{"compound": "Ba15Sr8EuAs16", "space_group": "P1", "method": "r2SCANh", "cell volume per atom [A^3/atom]": 41.1}
{"compound": "Bi12RhTa2ReO28", "space_group": "P1", "system": "(100) surface", "method": "r2SCAN", "remark": "may be polar", "surface energy σ [J/m²]": 0.61}
{"compound": "Ba3Pb2O3", "space_group": "Cmcm", "system": "(100) surface", "method": "r2SCAN", "remark": "on the BaO side of (100), nearest to Ba and O", "ΔE‡_diss(H2*, r²SCAN) [eV]": 0.14, "H2 dissociation barrier starting from the gas-phase molecule at the r2SCAN level [eV]": 0.05, "TS energy for H2 bond scission calculated with the r2SCAN meta-GGA [eV]": 0.05}
{"compound": "Mg3AlSb2P", "space_group": "C2221", "method": "r2SCAN+rVV10", "heat of formation [eV/atom]": -0.43}
{"compound": "Cs18Ti4O17", "space_group": "P-1", "method": "HSE06", "calculated bandgap energy [eV]": 2.24}
{"compound": "NdSc(BO3)2", "space_group": "R-3", "method": "r2SCAN", "heat of formation [eV/atom]": -3.27}
{"compound": "Zr2Tc2C3(31-1) surface", "space_group": "C2/m", "system": "sites: 2", "method": "RPA, on RPBE's structures", "RPA adsorption energy of CO [eV]": -1.11}
{"compound": "magnesium aluminum oxide (MgAl2O4)", "space_group": "R3m", "method": "r2SCAN", "heat of formation [eV/atom]": -3.23, "experiment": "MgAl2O4 (spinel, Fd-3m): formation enthalpy -2299.9 kJ/mol, or -3.4053 eV/atom"}
{"compound": "Mg3Al2Si3O12 garnet", "system": "gap: HSE06, wavelength: 589, thickness: 500", "method": "an independent-particle absorption spectrum (r2SCAN, shifted to HSE06's gap)", "calculated optical absorption edge minus bandgap [eV]": 0.65, "index of refraction n for 589 nm light": 1.69, "birefringence (λ = 589 nm)": 0.000, "experiment": "refractive index 1.714 (at 589 nm)"}
{"compound": "silver(I) molybdate (Ag2MoO4)", "space_group": "Fd-3m", "method": "r2SCAN", "ρ_calc [g/cm^3]": 6.20, "E_hull (compound itself excluded from the hull) [meV atom⁻¹]": -24, "E_coh [eV/atom]": 4.54, "experiment": "density 6.18 g/cm³ (cubic, 298 K)"}
{"compound": "CuInSeS", "space_group": "I212121", "method": "r2SCAN", "magnetic moment per atom [μ_B/atom]": 0.00}
{"compound": "CaHf(PO4)2", "space_group": "C2/m", "method": "HSE06", "heat of formation [eV/atom]": -2.95}
{"compound": "B2SO6", "space_group": "Ibam", "method": "r2SCAN+rVV10", "ρ_calc [g/cm^3]": 2.92, "E_hull (compound itself excluded from the hull) [meV atom⁻¹]": 30, "E_coh [eV/atom]": 5.61}
{"compound": "Na6BiNb5F36", "space_group": "P1", "method": "optB86b-vdW", "heat of formation [eV/atom]": -3.02}
{"compound": "RhInSn2", "space_group": "Cmce", "method": "r2SCAN", "heat of formation [eV/atom]": -0.28}
{"compound": "ZnZrSe3", "space_group": "P-3m1", "method": "r2SCAN", "ρ_calc [g/cm^3]": 5.05, "E_hull (compound itself excluded from the hull) [meV atom⁻¹]": 69, "E_coh [eV/atom]": 4.16}
{"compound": "Hg3Ge23", "space_group": "Pm-3n", "method": "r2SCAN", "ρ_calc [g/cm^3]": 6.29, "E_hull (compound itself excluded from the hull) [meV atom⁻¹]": 36, "E_coh [eV/atom]": 3.45}
{"compound": "Rb2NiAl4Si2", "space_group": "I4/mmm", "method": "r2SCAN+rVV10", "cell volume per atom [A^3/atom]": 22.0}
{"compound": "Y2SiTe4", "space_group": "R-3m", "method": "HSE06", "calculated bandgap energy [eV]": 1.40}
{"compound": "CsZr4Si4Te4", "space_group": "Cmmm", "method": "r2SCAN", "cell volume per atom [A^3/atom]": 27.4}
{"compound": "Cs2CuBi", "space_group": "Cmcm", "method": "r2SCAN", "bulk modulus K [GPa]": 13}
{"compound": "Y2MoO6", "space_group": "C2", "method": "r2SCAN+U", "ρ_calc [g/cm^3]": 5.25, "E_hull (compound itself excluded from the hull) [meV atom⁻¹]": 49}
{"compound": "BaTmCuS3", "space_group": "P21/m", "method": "r2SCAN", "bulk modulus K [GPa]": 59}
{"compound": "CsY2Au6", "space_group": "P6/mmm", "method": "r2SCAN", "cell volume per atom [A^3/atom]": 25.9}
{"compound": "TlBaBi2Nb3O12", "space_group": "R32", "method": "r2SCAN", "cell volume per atom [A^3/atom]": 17.6}
{"compound": "dicobalt boride (Co2B)", "space_group": "Fddd", "method": "r2SCAN", "heat of formation [eV/atom]": -0.18}
{"compound": "NiPdBe(001) surface", "space_group": "P4/nmm", "method": "r2SCAN+rVV10", "surface energy σ [J/m²]": 1.95}
{"compound": "Y2Bi4O8Te", "space_group": "I4/mmm", "method": "HSE06 with spin-orbit coupling", "difference between the direct and fundamental band gaps (HSE06+SOC) [eV]": 0.79, "Eg(HSE06) − Eg(HSE06+SOC) [eV]": 0.33}
{"compound": "As3S4Cl", "space_group": "Pmn21", "method": "HSE06", "calculated bandgap energy [eV]": 3.25}
{"compound": "LiTaO2", "space_group": "P63/mmc", "method": "r2SCAN+rVV10", "bulk modulus K [GPa]": 181}
{"compound": "Ba8Pd8O23", "space_group": "P-1", "method": "r2SCAN+U", "magnetic moment per atom [μ_B/atom]": 0.00}
{"compound": "Li2TlMgSbSe4", "space_group": "Cm", "method": "r2SCAN+rVV10", "cell volume per atom [A^3/atom]": 24.1}